| Crystal | Space group | Case | experiment | Theory | Remark | Result |
|---|---|---|---|---|---|---|
| monoclinic Ti8C3N4 | C2/m, #12 | neutral titanium-site vacancy (VTi) (next to 3 C and 2 N), vs. pure elements, 30 atoms/cell | - | r²SCAN+D3(BJ)-ATM | - | E_form 5.59 eV |
| monoclinic Zn2SnAs3 | Cc, #9 | neutral tin-site vacancy (VSn), vs. pure elements, 36 atoms/cell | - | HSE06 hybrid DFT | doubtful: it includes the strain energy of another functional's geometry | E_form 0.75 eV |
| PtPd | P-6m2 | (11-20) surface, 6.8 Å film | - | HSE06 hybrid DFT | - | calculated band gap Eg 0.00 eV |
| NaCl-type hafnium carbide | - | neutral interstitial nitrogen atom (N_{i}), C-rich limit, 54-atom supercell | - | SevenNet-0 (machine-learned potential) | - | E_form 1.88 eV |
| orthorhombic In3Ga2As3Sb2 | Imm2, #44 | (010) surface, 8.7 Å thick film | - | r²SCAN+D3(BJ) | - | conduction band minimum below the vacuum level 4.08 eV |
| triclinic Mo3ReS6Te2 | P1, #1 | chlorine substitutional on sulfur (ClS) (site 6 of 6), substitution level 1/12 | - | rVV10 | - | ΔE_sub 0.60 eV |
| Ni3Si | I4/mmm | (100) surface, 5.2 Å film | - | DFT-LDA | - | D(E) averaged from about 0.2 eV below to about 0.2 eV above EF 1.183 states/eV per atom |
| orthorhombic La3BiO7 | Cmcm, #63 | calcium substitutional on lanthanum (CaLa) (7-fold site), substitution level 1/12 | - | DFT (PBEsol) | doubtful | calculated largest spacing between adjacent energy levels near the Fermi level 1.429 eV |
| orthorhombic PtPd14Cu | Amm2, #38 | neutral platinum-on-palladium antisite defect (PtPd) (site 3 of 7), 48-atom host supercell | - | r2SCAN meta-GGA | - | D(E) averaged from about 0.4 eV below to about 0.4 eV above EF 1.578 states/eV per atom |
| rhombohedral YAgOSe | R-3m, #166 | - | - | DFT (PBEsol) | without LO-TO splitting | highest phonon wavenumber at q = 0 (without LO–TO splitting) 475 cm-1 |
| rhombohedral K4Ta3NbO12 | R-3m, #166 | strontium substitutional on potassium (SrK) (site 1 of 2), substitution level 1/8 | - | r²SCAN+rVV10+SOC | - | calculated largest spacing between adjacent energy levels near the Fermi level 2.484 eV; calculated E_gap (HOMO-LUMO) 0.000 eV |
| orthorhombic Pd6Au5Al | Immm, #71 | - | - | HISS | - | calculated band gap Eg 0.00 eV |
| wolframite-type nickel tungstate | - | lithium substitutional on nickel (LiNi), substitution level 1/4 | - | r²SCAN+rVV10 | not the ground state | net μ_spin per cell 5.001 μB; largest atomic spin magnetic moment 1.494 μB |
| Ga6TeSe2S3 | P3m1 | Si substituting for Ga (site 5 of 6), 5.56% Si | - | SOGGA11 | doubtful | net μ_spin per cell 0.000 μB; largest atomic spin magnetic moment 0.000 μB |
| orthorhombic TaWSe3Te | Imm2, #44 | neutral tungsten-site vacancy (VW), vs. pure elements, 24 atoms/cell | - | SG4 | doubtful: it includes the strain energy of another functional's geometry | E_form 3.24 eV |
| trigonal TaWV2S8 | P3m1, #156 | - | - | rev-vdW-DF2 | - | D(E) averaged from about 0.4 eV below to about 0.4 eV above EF 0.438 states/eV per atom; spin polarization P close to the Fermi level -13.59 %; largest atomic spin magnetic moment 0.777 μB |
| rhombohedral Al4NP3 | R3m, #160 | - | - | r2SCAN meta-GGA | - | lattice parameter a 3.688 angstrom; c-axis length 36.38 angstrom |
| LaPt3Al2 | P6/mmm | neutral Al vacancy, 36-atom cell, from the pure elements | - | DFT (PBEsol) | - | E_form 2.08 eV |
| orthorhombic Ba2Pt3PdGa4 | C222, #21 | neutral palladium-on-gallium antisite defect (PdGa) (site 1 of 3), 30-atom host supercell | - | MVS | - | D(E) averaged from about 0.4 eV below to about 0.4 eV above EF 0.487 states/eV per atom |
| monoclinic BaLiCdGa2 | C2, #5 | - | - | DFT (PBEsol) | - | volume 23.6 A^3/atom |
| tetragonal neptunium diarsenide | P4/nmm, #129 | (100) surface, 9.8 Å thick film | - | PBEsol+SOC | - | D(E) averaged from about 0.2 eV below to about 0.2 eV above EF 1.678 states/eV per atom; largest atomic spin magnetic moment 3.054 μB; maximum absolute local orbital moment 3.328 μB |
| In3GaAs4 | Pm-3m | - | - | MACE-MPA-0 (machine-learned potential) | - | volume 22.4 A^3/atom |
| YNi2Sb2 | - | thin film exposing the (100) face, film thickness ~9 Å, plane indexed on the ordered lattice, Pd replacing the outermost Ni atoms | - | r2SCAN meta-GGA | - | workfunction 4.36 eV |
| trigonal SrCaS2O8 | P-3m1, #164 | - | - | r2SCAN meta-GGA | - | lattice parameter a 5.276 angstrom; c-axis length 7.377 angstrom |
| monoclinic TiVO4 | P2_1/m, #11 | - | - | r2SCAN meta-GGA | - | net spin moment 0.17 μ_B/atom |
| tetragonal RuSn2 | I4/mcm, #140 | bismuth substitutional on ruthenium (BiRu), 25% Bi substitution | - | r2SCAN meta-GGA | - | D(E) averaged from about 0.4 eV below to about 0.4 eV above EF 0.429 states/eV per atom |
| HfZrMoRh | F-43m | neutral Zr vacancy, 32-atom cell | - | r2SCAN meta-GGA | - | mean radial displacement of the defect's first coordination shell (positive outward) -0.040 angstrom; maximum change in position of a host atom 0.119 angstrom |
| rhombohedral Pb2SeTe | R3m, #160 | (11-20) surface, 8.7 Å thick film | bulk PbSe0.5Te0.5 (alloy, Fm-3m): band gap = 0.3 eV (300 K, optical gap) | HSEsol | - | calculated Eg (direct) 1.902 eV |
| cubic Np4SO3 | Pm-3m, #221 | tantalum substitutional on neptunium (TaNp) (next to 4 O and 2 S), 12.5% Ta substitution | - | r2SCAN meta-GGA | doubtful | D(E) averaged from about 0.4 eV below to about 0.4 eV above EF 0.717 states/eV per atom; spin polarization P close to the Fermi level 46.48 % |
| cubic ZrAu2Al | Fm-3m, #225 | (110) surface, 4.6 Å thick film | - | r2SCAN meta-GGA | - | nearest-neighbor distance averaged over all atoms 2.786 angstrom; slab thickness between the outermost nuclei 2.721 angstrom; minimum nearest-neighbour distance 2.734 angstrom |
| hexagonal Sc4SbS3 | P6_3/mmc, #194 | neutral scandium-on-antimony antisite defect (ScSb), vs. pure elements, 48 atoms/cell | - | SCAN+rVV10 | doubtful: it includes the strain energy of another functional's geometry | E_form 3.09 eV |
| NbCoTe2 | P3m1 | neutral Co-on-Nb antisite, 36-atom cell | - | r²SCAN+rVV10 | - | calculated E_gap (HOMO-LUMO) 0.000 eV |